Calculated properties

Formula & Space group & System & Functional & Remark & Result & measured \\
\hline
KCuVN$_2$ & P-4m2, No. 115 & +2% uniaxial strain along [110] & DFT (r2SCAN) & - & electronic density of states near the Fermi level (within about 0.2 eV) 0.262 states/eV per atom; degree of spin polarisation around E$_F$ 98.61 %; largest local magnetic moment (spin contribution) 1.105 Bohr magnetons & - \\
TaWS$_4$ & P-6m2, No. 187 & at 1 GPa & rSCAN & - & electronic density of states near the Fermi level (within about 0.2 eV) 0.380 states/eV per atom & - \\
LiCaGa & P-6m2, No. 187 & - & LDA (VWN) & - & electronic density of states near the Fermi level (within about 0.2 eV) 0.847 states/eV per atom & - \\
Rb$_2$PdAgF$_6$ & I4/mmm, No. 139 & - & DFT-PBEsol & - & electronic density of states near the Fermi level (within about 0.2 eV) 0.348 states/eV per atom & - \\
PtPd2Ni3Si3 & Pm & +1% biaxial strain in the (001) plane & r²SCAN+rVV10 & - & electronic density of states near the Fermi level (within about 0.2 eV) 0.232 states/eV per atom & - \\
Sn$_2$SbVO$_6$ & Pmm2, No. 25 & - & DFT (r2SCAN) & - & electronic density of states near the Fermi level (within about 0.2 eV) 0.210 states/eV per atom; degree of spin polarisation around E$_F$ 73.92 %; largest local magnetic moment (spin contribution) 0.721 Bohr magnetons & - \\
copper monoxide & P6$_3$mc, No. 186 & - & rev-vdW-DF2 & - & electronic density of states near the Fermi level (within about 0.2 eV) 1.159 states/eV per atom; Fermi velocity averaged over the Fermi surface 2.224 10⁵ m/s; energy relative to the I4/mmm phase 32.66 meV atom⁻¹ & - \\
TiNbCSi & R3m, No. 160 & - & AM05 & - & electronic density of states near the Fermi level (within about 0.2 eV) 0.588 states/eV per atom; Fermi velocity averaged over the Fermi surface 4.215 10⁵ m/s & - \\
TiTaC$_2$ & Pmmn, No. 59 & +2.4% uniaxial strain along [100], other dimensions held & DFT-PBEsol & - & electronic density of states near the Fermi level (within about 0.2 eV) 0.301 states/eV per atom; E$_{strain}$ 10.87 meV atom⁻¹; uniaxial stress (tension positive) 13.37 GPa & - \\
In2O & Pn-3m & - & DFT-PBEsol & - & electronic density of states near the Fermi level (within about 0.2 eV) 0.561 states/eV per atom & - \\
Y$_2$SbTe$_2$S & P-3m1, No. 164 & - & revPBE & - & electronic density of states near the Fermi level (within about 0.2 eV) 0.544 states/eV per atom & - \\
SnSi4C2Ge3 & Cm & +2% uniaxial strain along [001], other dimensions held & DFT-PBE & - & electronic density of states near the Fermi level (within about 0.2 eV) 0.128 states/eV per atom; E$_{strain}$ 4.634 meV atom⁻¹; uniaxial stress (tension positive) 4.271 GPa & - \\
C54 titanium disilicide & - & +1.2% uniaxial strain along [010] & DFT-PBE & doubtful: the average over energy may be far from the value at the Fermi level itself, and can even change the other way & electronic density of states near the Fermi level (within about 0.2 eV) 0.377 states/eV per atom & - \\
MnIrIn$_2$ & Fm-3m, No. 225 & at 3 GPa & DFT-PBE & doubtful & electronic density of states near the Fermi level (within about 0.2 eV) 0.603 states/eV per atom; degree of spin polarisation around E$_F$ -33.88 % & - \\
BaRu$_2$Bi$_2$ & I4/mmm, No. 139 & - & DFT (r2SCAN) & - & electronic density of states near the Fermi level (within about 0.2 eV) 0.361 states/eV per atom & - \\
Pt2GeSi & P21/m & - & RPBE & - & electronic density of states near the Fermi level (within about 0.2 eV) 0.263 states/eV per atom & - \\
dimagnesium stannide & P6$_3$/mmc, No. 194 & on the lattice of Ti2Sn & revPBE & doubtful & electronic density of states near the Fermi level (within about 0.2 eV) 0.237 states/eV per atom & - \\
wolfram & - & - & DFT-PBE & - & electronic density of states near the Fermi level (within about 0.2 eV) 0.447 states/eV per atom; Fermi velocity averaged over the Fermi surface 8.236 10⁵ m/s; direction-averaged ω$_p$ 7.746 eV; ρ × λ (directional average) 8.003 10⁻¹⁶ Ω m² & plasma energy = 6.2 eV (295 K, Drude fit); W (Im-3m): product of resistivity and mean free path = 10.1 10⁻¹⁶ Ω m² (film, by Fuchs' model, Fuchs-Sondheimer fit of resistivity against thickness) \\
HfMoN$_2$ & P-3m1, No. 164 & -3% biaxial strain in the (10-10) plane & DFT-PBE & - & electronic density of states near the Fermi level (within about 0.2 eV) 0.320 states/eV per atom; E$_{strain}$ 41.43 meV atom⁻¹; direction-averaged in-plane stress σ$_{ip}$ (positive for tension) -20.39 GPa & - \\
VSnS$_4$ & P-3m1, No. 164 & - & PBE+D3(BJ) & doubtful & electronic density of states near the Fermi level (within about 0.2 eV) 0.292 states/eV per atom; degree of spin polarisation around E$_F$ 90.85 % & - \\
Mn$_3$Fe$_3$Ga$_2$ & C2/m, No. 12 & - & DFT (r2SCAN) & - & electronic density of states near the Fermi level (within about 0.2 eV) 0.532 states/eV per atom; degree of spin polarisation around E$_F$ -13.36 %; largest local magnetic moment (spin contribution) 2.859 Bohr magnetons & - \\
Re$_3$SSe$_4$Te & Cm, No. 8 & - & DFT-PBE & - & electronic density of states near the Fermi level (within about 0.2 eV) 0.408 states/eV per atom & - \\
copper & - & - & DFT-PBE & - & electronic density of states near the Fermi level (within about 0.2 eV) 0.304 states/eV per atom; Fermi velocity averaged over the Fermi surface 10.89 10⁵ m/s; G$_{VRH}$ 50.63 GPa; VRH-averaged elastic modulus E 135.7 GPa; elastic tensor component C$_{11}$ 176.6 GPa; elastic tensor component C$_{44}$ 78.79 GPa & shear modulus = 44 GPa (fcc), Young's modulus = 124 GPa (bulk), C11 = 168 GPa (fcc, single crystal), C44 = 75.4 GPa (single crystal, 298 K, adiabatic) \\
ZrTiS$_2$Se$_2$ & P-3m1, No. 164 & - & vdW-DF-cx & - & electronic density of states near the Fermi level (within about 0.2 eV) 0.172 states/eV per atom & - \\
HfTa$_2$Ge$_6$ & C222, No. 21 & -1% biaxial strain in the (100) plane & optB88-vdW & - & electronic density of states near the Fermi level (within about 0.2 eV) 0.260 states/eV per atom & - \\
PtIrNi$_2$Si$_4$ & Pm, No. 6 & - & DFT-PBEsol & - & electronic density of states near the Fermi level (within about 0.2 eV) 0.244 states/eV per atom & - \\
TaMo & Cmmm, No. 65 & +2.4% shear strain between [100] and [010] & DFT-PBEsol & - & electronic density of states near the Fermi level (within about 0.2 eV) 0.718 states/eV per atom; Fermi velocity averaged over the Fermi surface 6.527 10⁵ m/s & - \\
CuZr & Cmcm, No. 63 & +3% biaxial strain in the (100) plane, other dimensions held & DFT (r2SCAN) & - & electronic density of states near the Fermi level (within about 0.2 eV) 0.948 states/eV per atom; Fermi velocity averaged over the Fermi surface 2.428 10⁵ m/s; E$_{strain}$ 26.09 meV atom⁻¹; direction-averaged in-plane stress σ$_{ip}$ (positive for tension) 7.700 GPa & - \\
HfVTiO$_6$ & P3m1, No. 156 & at 15 GPa & DFT (r2SCAN) & - & electronic density of states near the Fermi level (within about 0.2 eV) 0.246 states/eV per atom; degree of spin polarisation around E$_F$ 100 %; largest local magnetic moment (spin contribution) 1.065 Bohr magnetons & - \\
β′-ZnAg & Pm-3m, No. 221 & - & DFT-PBEsol & - & electronic density of states near the Fermi level (within about 0.2 eV) 0.249 states/eV per atom; Fermi velocity averaged over the Fermi surface 14.09 10⁵ m/s & - \\
LiCuAl$_2$ & Fm-3m, No. 225 & - & WC & - & electronic density of states near the Fermi level (within about 0.2 eV) 0.224 states/eV per atom; Fermi velocity averaged over the Fermi surface 8.894 10⁵ m/s & - \\
AgPtCu & P3m1, No. 156 & - & revPBE & - & electronic density of states near the Fermi level (within about 0.2 eV) 0.360 states/eV per atom; Fermi velocity averaged over the Fermi surface 8.505 10⁵ m/s & - \\